{"formula": "Ti6NiAl", "sg": "Pm-3", "xc": "MS-PBEl", "remark": "doubtful: it includes the strain energy of another functional's geometry", "E_form [eV atom⁻¹]": -0.18}
{"formula": "cubic Li9NO3", "sg": "Pm-3m", "xc": "HSE06", "absorption edge at α = 10 μm⁻¹ [eV]": 5.284, "reflectance R at λ = 589 nm [%]": 7.339, "index of refraction at 589 nm": 1.743, "extinction coefficient κ (λ = 589 nm)": 0.000, "index of refraction at 193 nm": 2.028, "extinction coefficient κ (λ = 193 nm)": 0.365}
{"formula": "monoclinic Ga2S5Sb2Se", "sg": "C2", "xc": "r2SCAN", "remark": "doubtful", "a-axis lattice constant [Å]": 11.07}
{"formula": "monoclinic Ge3Rb2Te5", "sg": "C2/m", "xc": "r2SCAN", "atomic volume [Å^3/atom]": 36.5}
{"formula": "trigonal As3GaIn3P", "sg": "P3m1", "case": "+1.5% biaxial strain in the (0001) plane", "xc": "HSE06", "theoretical bandgap energy [eV]": 0.49}
{"formula": "tetragonal Mo2NiRh", "sg": "P4/mmm", "xc": "PBEsol", "atomic volume [Å^3/atom]": 13.5}
{"formula": "Mg2ZrTaN4", "sg": "Imma", "case": "Imma order with 62% unlike pairs", "xc": "HSEsol+SOC", "remark": "doubtful: it includes the strain energy of another functional's geometry", "ΔE relative to the P2/m configuration [meV per atom]": 15.46}
{"formula": "InGaBi2", "sg": "C2/m", "case": "+1.6% biaxial strain in the (001) plane", "xc": "r2SCAN", "mean density of states in a window of roughly ±0.2 eV centred on EF [states/eV per atom]": 0.350, "energy difference ΔE with respect to the unstrained lattice [meV per atom]": 3.708, "average in-plane stress (σxx + σyy)/2 (tensile > 0) [GPa]": 1.211}
{"formula": "MnTe2", "sg": "Cmce", "case": "-1.6% biaxial strain in the (001) plane", "xc": "rev-vdW-DF2", "maximum first-shell Mn–neighbour separation r_max [Å]": 2.653, "lattice strain perpendicular to the (001) planes [%]": 2.040}
{"formula": "GeSb2S4", "sg": "I-4m2", "xc": "optB88-vdW", "remark": "doubtful: it includes the strain energy of another functional's geometry", "E_form [eV atom⁻¹]": -0.24}
{"formula": "CuGaS2", "sg": "R3m", "xc": "RPA@r2SCAN", "ΔE relative to the P-4m2 configuration [meV per atom]": 104.3}
{"formula": "monoclinic BiO6Pb2Ta", "sg": "C2/m", "case": "-3% biaxial strain in the (100) plane", "xc": "MACE-MPA-0 (machine-learned potential)", "atomic volume [Å^3/atom]": 15.0}
{"formula": "orthorhombic Al4CoPt2Rh", "sg": "Cmmm", "xc": "SG4", "atomic volume [Å^3/atom]": 13.3}
{"formula": "orthorhombic FeMnSn", "sg": "Pnma", "case": "-3.6% biaxial strain in the (001) plane, other dimensions held", "xc": "PBEsol", "mean nearest-neighbour distance [Å]": 2.540, "shortest center-to-vertex distance in the Mn coordination polyhedron [Å]": 2.601, "maximum first-shell Mn–neighbour separation r_max [Å]": 2.670}
{"formula": "monoclinic Ge2Se2SnTe2", "sg": "C2/m", "xc": "rev-vdW-DF2", "mean distance between the tin site and the 6 closest atoms [Å]": 2.964}
{"formula": "t-O2Zr", "case": "+1.5% shear strain between [001] and [110]", "xc": "HSE06", "remark": "doubtful", "directionally averaged hole effective mass (harmonic mean) [mₑ]": 1.480}
{"formula": "tetragonal Hf5MoRu4", "sg": "P4/mmm", "xc": "SevenNet-l3i5 (machine-learned potential)", "remark": "without LO-TO splitting", "top zone-centre optical mode [cm^-1]": 199}
{"formula": "orthorhombic Fe2HfSn3", "sg": "Cmmm", "xc": "TM", "mean density of states in a window of roughly ±0.2 eV centred on EF [states/eV per atom]": 0.764}
{"formula": "tetragonal Bi3IO4", "sg": "P4/mmm", "xc": "r2SCAN", "incompressibility [GPa]": 67}
{"formula": "B2 AgMg", "xc": "r2SCAN", "mean density of states in a window of roughly ±0.2 eV centred on EF [states/eV per atom]": 0.273, "average Fermi velocity [10⁵ m/s]": 13.38}
{"formula": "rhombohedral In2O3", "case": "-1.5% uniaxial strain along [1-100]", "xc": "PBEsol", "atomic volume [Å^3/atom]": 12.7, "expt.": "unstrained In2O3 (R-3c): volume 12.61 Å³/atom (diffraction)"}
{"formula": "monoclinic Ag4Ba2Bi4CaSr", "sg": "C2/m", "xc": "SevenNet-0 (machine-learned potential)", "remark": "without LO-TO splitting", "top zone-centre optical mode [cm^-1]": 121}
{"formula": "monoclinic Br6Ge2Pb", "sg": "C2/m", "xc": "HSE06", "remark": "doubtful", "directionally averaged hole effective mass (harmonic mean) [mₑ]": 1.044}
{"formula": "tetragonal Ag2CoCu", "sg": "P4/mmm", "case": "on the lattice of CoPt2Cu", "xc": "r2SCAN+SOC", "magnetic moment per atom [Bohr magnetons per atom]": 0.46}
{"formula": "triclinic ClTe", "sg": "P-1", "xc": "rev-vdW-DF2", "remark": "doubtful: it relaxed to a cell whose proportions differ from the given one's by over 8%", "atomic volume [Å^3/atom]": 29.6}
{"formula": "tetragonal Al2Be8CoIr", "sg": "P-4m2", "xc": "PBEsol", "atomic volume [Å^3/atom]": 9.1}
{"formula": "CsMoSO6", "sg": "P312", "xc": "mBEEF", "remark": "doubtful: it includes the strain energy of another functional's geometry", "E_form [eV atom⁻¹]": -1.63}
{"formula": "Pd5Li", "sg": "Cmmm", "case": "on the lattice of Pd5Cu", "xc": "PBEsol", "mean density of states in a window of roughly ±0.2 eV centred on EF [states/eV per atom]": 1.137}
{"formula": "orthorhombic S3SeZr2", "sg": "Fmm2", "case": "at 4 GPa", "xc": "rVV10", "mean density of states in a window of roughly ±0.2 eV centred on EF [states/eV per atom]": 0.452}
{"formula": "rhombohedral Al6AsN5", "sg": "R3", "case": "+1% biaxial strain in the (0001) plane", "xc": "PBEsol", "CBM effective mass [mₑ]": 0.23}
{"formula": "modified spinel Mg2O4Si", "case": "at 20 GPa", "xc": "HSE06", "absorption edge at α = 10 μm⁻¹ [eV]": 8.949, "reflectance R at λ = 589 nm [%]": 5.694, "index of refraction at 589 nm": 1.627, "extinction coefficient κ (λ = 589 nm)": 0.000, "index of refraction at 193 nm": 1.744, "extinction coefficient κ (λ = 193 nm)": 0.000, "expt.": "Mg2O4Si (β, Imma) at ambient pressure: refractive index 1.702 (polycrystal, at 589 nm, mean index, very fine-grained pseudo-isotropic sample)"}
{"formula": "MgZn4O5", "sg": "Immm", "case": "+1% biaxial strain in the (001) plane", "xc": "r2SCAN", "energy difference ΔE with respect to the unstrained lattice [meV per atom]": 2.052, "average in-plane stress (σxx + σyy)/2 (tensile > 0) [GPa]": 3.381}